Compound  Symmetry  Case  Method  Remark  Result  expt.
SnPbSi2Te6  P312  -  r²SCAN+rVV10  doubtful: the cell and its end members may not have kept one structure  energy of mixing from SnSiTe3 and PbSiTe3 in the P-31m structure -16.57 meV/atom  -
AlGa3S2Se4  Cm  -  r²SCAN+D4  -  hole mass (harmonic mean over directions) 0.465 m_e  -
niobium digermanide (NbGe2)  I4/mmm  lattice fixed to that of VGe2  r2SCAN  -  mean distance to the nearest neighbour 2.675 Å; mean distance from the Nb site to its 10 nearest neighbours 2.686 Å  -
germanium ditelluride (GeTe2)  P-3m1  -  HISS  -  density of states within about 0.2 eV of the Fermi level 0.447 states/eV per atom; mean Fermi velocity 11.96 10⁵ m/s  -
La2Mn2O3Te2  I4/mmm  (100) biaxial strain, ε = -2.4%  Hartree-Fock  -  net magnetic moment 0.0 μB per atom  -
NaGaSbH  P3m1  -  DD-RSH-CAM  -  computed band gap 1.4 eV  -
MnCu8  I4/mmm  -  r2SCAN  not the ground state  density 8.778 g/cm³; mean distance to the nearest neighbour 2.525 Å; lattice constant a 7.671 Å; lattice constant c 3.622 Å; mean distance from the Cu site to its 12 nearest neighbours 2.556 Å  -
cubic perovskite caesium magnesium chloride  -  -  LDA  -  volume 24 Å³ per atom  -
HfTi2Au  P4/mmm  -  PBEsol+DMFT  -  largest lasting moment of a d shell in the paramagnet 0.222 μB; largest instantaneous moment of a d shell 1.661 μB; mass enhancement of the quasiparticles 1.198  -
Sc3HfZn4  P4/mmm  -  PBEsol  -  lowest optical phonon at the zone centre (negative if imaginary) 70.78 cm⁻¹; resistivity from phonons at 300 K (in the basal plane) 37.62 μΩ cm; resistivity from phonons at 300 K (along c) 63.18 μΩ cm; electron-phonon coupling constant λ 0.328; electrons' mean free path at 300 K 3.698 nm  -
SrEuAu2P2  Imm2  -  r2SCAN  -  volume 23 Å³ per atom  -
Ta2Nb3VC6  P3m1  -  MACE-MPA-0 (machine-learned potential)  -  bulk modulus 333 GPa  -
chalcostibite copper antimony disulphide  Pnma  -  HSE06  without LO-TO splitting  highest zone-center phonon frequency 349 cm⁻¹  CuSbS2 (orthorhombic chalcostibite, Pnma): highest zone-centre phonon 332 cm⁻¹ (film, Raman spectroscopy)
LaY2LuO6  P3m1  (0001) biaxial strain, ε = -1.5%  LDA  -  energy relative to the unstrained cell 5.611 meV/atom; mean in-plane stress, positive in tension -4.447 GPa  -
Ti2VGe2Si4  C222  -  PBEsol  -  elastic Debye temperature 668.1 K  -
CuAg  Fd-3m  -  EAM (force field)  -  longitudinal speed of sound in a polycrystal 4.105 km/s; transverse speed of sound in a polycrystal 1.901 km/s; elastic Debye temperature 258.9 K  -